[r2SCAN] tetragonal ZnGa2GeP4 (I-4): atomic volume = 20.1 Å^3/atom
[r2SCAN+rVV10] triclinic Na2Pt3Sb2O12 (P-1): atomic volume = 12.4 Å^3/atom
[r2SCAN] monoclinic RbTaVO5F (Cc): atomic volume = 15.4 Å^3/atom
[r2SCAN] rhombohedral ScTiN2 (R-3m): atomic volume = 10.3 Å^3/atom
[r2SCAN] Li2MgHfNb2W3O18 (P1): atomic volume = 11.9 Å^3/atom
[PBEsol] hexagonal Hf4GaSnC2 (P-6m2): atomic volume = 16.4 Å^3/atom
[r2SCAN+rVV10] PbSn2GeTe4 (Pm): atomic volume = 31.7 Å^3/atom
[r2SCAN+rVV10] tetragonal ordered Cd0.5Zn0.5Se (P-4m2): atomic volume = 25.3 Å^3/atom
[r2SCAN] Pb4Bi2Te (R-3m): atomic volume = 35.2 Å^3/atom
[r2SCAN] monoclinic LaRh3O6 (C2/m): atomic volume = 13.4 Å^3/atom
[r2SCAN] monoclinic BaMg2BiSb (P2/m): atomic volume = 33.4 Å^3/atom
[HSE06] BeAl2SnAs4 (I-42m): atomic volume = 22.5 Å^3/atom
[r2SCAN] Ga7N6 (R3m): atomic volume = 11.9 Å^3/atom
[r2SCAN] monoclinic Cd3Sb2O8 (C2/c): atomic volume = 13.0 Å^3/atom
[r2SCAN] tetragonal PbAl2Te4 (I422): atomic volume = 32.9 Å^3/atom
[PBEsol] cubic SnC2 (Pa-3): atomic volume = 12.9 Å^3/atom
[r2SCAN] rhombohedral BaTeO3 (barium tellurite) (R3m): atomic volume = 18.5 Å^3/atom [measured: BaTeO3 (P21/m): volume = 18.76 Å³/atom (diffraction)]
[r2SCAN] tetragonal Be3CoS4 (I-42m): atomic volume = 15.4 Å^3/atom
[r2SCAN] orthorhombic Cs2Cu7Nb3Te12 (Imm2): atomic volume = 31.2 Å^3/atom
[r2SCAN] cubic Dy4MgRu (F-43m): atomic volume = 26.5 Å^3/atom
[r2SCANh] Y2O2Te (I4/mmm): atomic volume = 19.1 Å^3/atom
[r2SCAN+rVV10] orthorhombic Zn2AuAlTe4 (Pmn2_1): atomic volume = 28.9 Å^3/atom
[r2SCAN] tetragonal MgBe3S4 (I-42m): atomic volume = 16.3 Å^3/atom
[HSE06+D3] trigonal GaSBr (P3m1): atomic volume = 24.4 Å^3/atom